Benchmark for Th2Te3O11 (P21/c)

Volume: calculated: DFT (r2SCAN) 13.72 Å³/atom | expt.: 13.53 Å³/atom (293 K, diffraction)